Computed values

In the lab, unstrained ScCuO2 (3-layer polytype, R-3m) shows an optical gap of 3.88 eV (powder, UV-vis absorption spectra). Calculations on hexagonal delafossite ScCuO₂ ([11̄00]–[112̄0] shear strain: +3.6%) with hybrid DFT (HSE06) yield a calculated direct band gap of 3.790 eV, an energy difference ΔE with respect to the unstrained lattice of 4.058 meV atom⁻¹ and a shear component of the stress tensor of 2.798 GPa.

With hybrid DFT (HSE06), we obtain for tetragonal Rb₂LaReN₄ (I4̄, tetragonal) (under 1 GPa pressure) a calculated direct band gap of 2.955 eV.